Calculated properties

crystal  symmetry  system  observed  functional  volume [Å3/atom]
InAuPdSn  F-43m  -  -  r²SCAN  20.1
Hf2ZrSiS8  Pmm2  at 4.5 GPa  -  GGA-PBE  20.5
berthierite (FeSb2S4)  -  -1.6% uniaxial strain along [100]  unstrained FeSb2S4 (Pnma): volume = 21.77 Å³/atom (diffraction)  PET-OMat-S (machine-learned potential)  20.3
VTaC2  P4/mmm  -  -  GGA-PBE  10.3
MoSSe  P-6m2, no. 187  -1% biaxial strain in the (0001) plane  -  MACE-MPA-0+D3(BJ) (machine-learned potential)  18.7
HfNbTi2O8  Cm  -0.75% biaxial strain in the (001) plane  -  GGA-PBE  13.2
TaW2  Fmmm, no. 69  -  -  SevenNet-0 (machine-learned potential)  16.8
LaZnFeO4  R3m, no. 160  -  -  GGA-PBEsol  13.4
ordered Cd0.5Hg0.5O  P3m1, no. 156  -  Cd0.5Hg0.5O (C2/m): volume = 15.04 Å³/atom (diffraction)  SevenNet-l3i5 (machine-learned potential)  17.8
ZrPtS4  P2/m, no. 10  -2% biaxial strain in the (100) plane  -  rev-vdW-DF2  19.8
Pt6GeSi2  P-6, no. 174  -2% uniaxial strain along [0001]  -  r²SCAN  14.8
rutile RuO2  -  +2% biaxial strain in the (001) plane  unstrained RuO2 (P42/mnm): volume = 10.45 Å³/atom (diffraction)  GGA-PBEsol  10.5
ordered InP0.2As0.8  Cm, no. 8  -  -  r²SCAN  27.9
Hf2ZrCN2  I4/mmm, no. 139  -1.6% biaxial strain in the (001) plane  -  GGA-PBE  11.9
MnTe  P63/mmc, no. 194  at 2 GPa  MnTe (Fm-3m) at ambient pressure: volume = 26.73 Å³/atom (diffraction)  GGA-PBEsol  20.0
GeHf2O6  C222  -  -  GGA-PBE  22.6